DFT results

We ran hybrid DFT (HSE06) on GaBNP [Pmm2] and found that its calculated min. direct gap is 0.761 eV. We ran PBEsol+SOC on hexagonal LaBr3 [P63/m] (+1.2% biaxial strain in the (0001) plane) and found that its calculated min. direct gap is 2.941 eV. Measurements on unstrained LaBr3 (P63/m) find an optical gap of 5.4 eV (10 K, synchrotron luminescence excitation spectra). We ran DFT (LDA) on TiHf3O8 [C2/m] and found that its calculated min. direct gap is 2.419 eV. When BiAlO3 [R-3] (at 4.5 GPa) is calculated with DFT (PBEsol), the calculated min. direct gap is 3.051 eV. We ran hybrid DFT (HSE06) on cinnabar (mercury sulfide) (-3% biaxial strain in the (0001) plane) and found that its calculated min. direct gap is 1.802 eV. Measurements on unstrained HgS (P3221) find a band gap of 2.0 eV. We ran DFT (PBE) on CdSnO3 [Pnma] and found that its calculated min. direct gap is 0.912 eV. In the lab, it shows a band gap of 3.0 eV (powder). When the magnesium tin oxide MgSnO2 [P21/m] is calculated with rev-vdW-DF2, the calculated min. direct gap is 2.341 eV. We ran DFT (r2SCAN) on zinc metasilicate [C2/m] and found that its calculated min. direct gap is 3.553 eV.